Calculated properties

zinc-blende ZnS(110) surface (F-43m, no. 216), slab thickness = 11.6 Å
functional: DFT (PBE)
calculated smallest direct gap: 2.297 eV
experiment: bulk ZnS (cubic, F-43m): band gap = 3.8 eV (single crystal)

rhombohedral bismuth telluride (R-3m, no. 166), nanosheet, 1 layer thick
functional: r2SCAN+D4
calculated smallest direct gap: 1.500 eV
experiment: bulk Bi2Te3 (R-3m): smallest direct gap = 0.18 eV

monoclinic GaAlO3
functional: DFT-LDA
calculated smallest direct gap: 3.235 eV
experiment: GaAlO3 (alloy, R-3c): band gap = 6.45 eV (film, XPS energy-loss onset)

tetragonal magnesium tantalate (P4_2/mnm, no. 136)
functional: DFT-LDA
calculated smallest direct gap: 2.907 eV
experiment: optical gap = 4.28 eV (at an unstated temperature, from the absorption edge in transmission, on a single crystal)

rhombohedral Pb3CdS4(11-20) surface (R-3m, no. 166), slab thickness = 4.1 Å
functional: HSE06 hybrid DFT
calculated smallest direct gap: 2.886 eV

tetragonal LiBeAs(001) surface (P4/nmm, no. 129), slab thickness = 12.1 Å
functional: PBE0@PBE
calculated smallest direct gap: 2.507 eV

trigonal SrCa2F6(10-10) surface (P-3m1, no. 164), slab thickness = 10.2 Å
functional: PW91
calculated smallest direct gap: 6.285 eV

orthorhombic antimony selenide (Pnma, no. 62)
functional: HSE06+D3(BJ)
calculated smallest direct gap: 1.269 eV
experiment: smallest direct gap = 1.17 eV (orthorhombic, 298 K)

rhombohedral Al2CTe(11-20) surface (R3m, no. 160), slab thickness = 9.1 Å
functional: HSEsol
calculated smallest direct gap: 1.239 eV

zinc oxide, (100)-oriented slab, ~11 Å thick, outermost Zn replaced by Cd
functional: HSEsol
calculated smallest direct gap: 2.119 eV

orthorhombic disilicon dinitride oxide (Cmc2_1, no. 36)
functional: PBE0@PBE
calculated smallest direct gap: 7.143 eV

orthorhombic strontium iodide(100) surface (Pnma, no. 62), slab thickness = 12.6 Å
functional: HSE06@PBE
calculated smallest direct gap: 4.790 eV